compound; symmetry; system; measured; functional; remark; result
Ag1 Na2 S6 Tl3; C2/m; +0.75% equibiaxial strain in (001); -; sX-LDA; -; theoretical lowest direct bandgap 0.910 eV
hexagonal close-packed elemental tantalum; -; -; Ta (P-421m): volume 18.44 Å³/atom (295 K, diffraction); DFT (LDA); -; mean atomic volume 17.6 Å^3/atom
ordered Fe2In0.5Ga0.5N; P-6m2; -; -; DFT-PBEsol; -; "electronic DOS in a window of about ±0.2 eV centered on the Fermi energy 0.586 states/eV per atom; near-EF spin polarization -19.97 %; Hill-averaged shear modulus GH 85.02 GPa; polycrystalline Young's modulus (Hill) 222.0 GPa; elastic stiffness constant C11 327.1 GPa; elastic stiffness constant C12 145.2 GPa"
Ba1 Mo1 O6 Sb1; P312; -; -; WC; doubtful: it includes the strain energy of another functional's geometry; E_f -2.07 eV atom⁻¹
FePd8Cu2; C2/m; -; -; DFT-HSE06; -; "electronic DOS in a window of about ±0.4 eV centered on the Fermi energy 0.388 states/eV per atom; near-EF spin polarization -47.46 %; largest local spin magnetic moment μ_spin 3.867 Bohr magnetons"
F3 H1 K4; Pm-3m; -; -; DFT-PBEsol; -; E_f -2.09 eV atom⁻¹
Hg2 Mg1 S1 Te2; Cm; 1.5 GPa; -; HLE16; -; theoretical E_gap 0.95 eV
ordered In0.5Ga0.5P; P3m1; +0.75% equibiaxial strain in (0001); -; DFT-r2SCAN; -; "reciprocal of the direction-averaged inverse hole effective mass 0.234 mₑ; E_strained − E_unstrained 1.268 meV per atom; mean in-plane normal stress in the tension-positive convention 1.230 GPa"
B1 N4 Sc1 Y2; I-4m2; -; -; vdW-DF2; -; theoretical E_gap 0.00 eV
Ni4In3Sn3; P3m1; -; -; DFT (LDA); doubtful; electronic DOS in a window of about ±0.2 eV centered on the Fermi energy 0.432 states/eV per atom
O8 V2 W1; P1; ordered P1 structure with 30% unlike-atom pairs; -; DFT-r2SCAN; -; E_f -2.39 eV atom⁻¹
MgAgAs-type hafnium nickel stannide; -; -; -; DFT-PBEsol; -; "min. optical phonon freq. at Γ (imag. as negative) 173.1 1/cm; Δn (ne − no) 0.000"
NbN (niobium(III) nitride); Fm-3m; at the lattice parameters of HfN; unstrained NbN (Fm-3m): bulk modulus 348 GPa; DFT-PBEsol; -; bulk modulus 237 GPa
Ge7 Si2 Sn3; Cm; +1% equibiaxial strain in (010); -; DFT-PBEsol; -; mean atomic volume 25.2 Å^3/atom
Al12 Ir1 Rh3; Imm2; applied [100]–[001] shear of +5.4%; -; DFT-PBEsol; -; "electronic DOS in a window of about ±0.4 eV centered on the Fermi energy 0.219 states/eV per atom; E_strained − E_unstrained 4.913 meV per atom; shearing stress (τ) 2.096 GPa"
ordered Mo0.75W0.25S3; Cm; -; -; r2SCAN+rVV10; -; "photon energy at which the absorption coefficient reaches 10 μm⁻¹ 1.494 eV; reflectance (589 nm) 40.22 %; 589 nm refractive index 3.879; imaginary refractive index (589 nm) 1.466; 193 nm refractive index 1.345; imaginary refractive index (193 nm) 1.564"
Ga2 Hg1 Rh1 Sr1; P4/mmm; -; -; DFT-PBEsol; -; mean atomic volume 23.4 Å^3/atom
ordered Ga0.875Al0.125Te0.25Se0.75; P3m1; +1% [1-100] uniaxial strain; -; GLLB-SC; -; average electron effective mass 0.45 mₑ
CaBr2 (calcium dibromide); Pnma; -; -; DFT-PBEsol; -; "Hill-averaged shear modulus GH 6.46 GPa; polycrystalline Young's modulus (Hill) 16.52 GPa; Hill-averaged Poisson ratio 0.278; longitudinal sound velocity vl (polycrystalline) 2.499 km s⁻¹; transverse elastic wave velocity in the polycrystal 1.386 km s⁻¹; elastic Debye temperature θD 143.5 K"
Ti2Ir; Fd-3m; -1.2% biaxial strain in the (111) plane; -; DFT-r2SCAN; -; "unit cell dimension a 11.61 angstrom; D_calc 9.794 g/cm^3; ⟨dNN⟩ 2.573 angstrom; shortest Ir nearest-neighbour distance 2.563 angstrom; longest Ir bond length in the first coordination shell 2.599 angstrom; strain perpendicular to the (111) plane 1.448 %"
LaIrGe2; Cmcm; -; -; DFT-HSE06; -; E_f -0.95 eV atom⁻¹
Ge6 S1 Se3 Te2; P3m1; +2% equibiaxial strain in (0001); -; DFT-PBEsol; doubtful: the gap is so narrow that the bands may be inverted; average electron effective mass 0.11 mₑ
Ca2 O4 Rh1; I4/mmm; -; -; DFT-PBEsol; -; net magnetization 0.14 μB/atom
Ag2 Ba1 Ga3; P6/mmm; -; -; PET-OMAD-S (machine-learned potential); -; min. optical phonon freq. at Γ (imag. as negative) 55.29 1/cm
RhAs; Pnma; -; -; PBEsol+DMFT; -; "largest screened d-shell local moment in the paramagnetic phase 0.061 Bohr magnetons; instantaneous d-shell moment (maximum over sites) 1.192 Bohr magnetons; m*/m_band 1.093"
Fe2PtAl3; P4/mmm; +2% uniaxial strain along [100], other dimensions held; -; DFT-HSE06; -; theoretical E_gap 0.00 eV
SiP2O7; P63/m; -1% biaxial strain in the (0001) plane; unstrained SiP2O7 (P21/c): volume 10.88 Å³/atom (diffraction); revTPSS; -; mean atomic volume 11.6 Å^3/atom
Al2 In1 N6 Sc3; Amm2; +1.2% [010] uniaxial strain; -; PET-OMAD-S (machine-learned potential); -; mean atomic volume 10.6 Å^3/atom
Mo1 S1 Se3 Sn1; Cm; -; -; r2SCAN+rVV10; -; E_f -0.43 eV atom⁻¹
B20 manganese monogermanide; -; -3% [001] uniaxial strain; MnGe (P213): ordered moment 1.81 μB (for Mn, in a model of a helix of constant moment, at 1.8 K, by neutron diffraction, on a powder); DFT-r2SCAN; -; "electronic DOS in a window of about ±0.2 eV centered on the Fermi energy 0.384 states/eV per atom; near-EF spin polarization -19.57 %; largest local spin magnetic moment μ_spin 2.455 Bohr magnetons"
Al2 Ca1 O6 Zr1; R3; -; -; DFT-PBEsol; -; mean atomic volume 10.1 Å^3/atom
C9H9NO2; P-1; -2.4% equibiaxial strain in (001); -; r2SCAN+D3(BJ)-ATM; -; theoretical lowest direct bandgap 3.201 eV